Calculated properties

As measured, CaCO3 (Pnma) has a refractive index of 1.633 (aragonite, single crystal, at 589 nm, mean of the principal indices) and a size of the birefringence of 0.156 (aragonite, at 589 nm). We ran r2SCAN on aragonite CaCO3 (Pnma, orthorhombic) (on the r2SCAN+D4 structure) (remark: of the electrons alone, at long wavelengths) and found that its refractive index is 1.67 and its birefringence is 0.159.
In experiments on Na2MoO4 (Fd-3m), the refractive index is 1.714 (powder, at 589 nm, grain immersion). When Na2MoO4 (sodium molybdenum oxide) (Fd-3m, cubic) is calculated with PBE+D3 (remark: of the electrons alone, at long wavelengths), the refractive index is 1.71 and the birefringence is 0.000.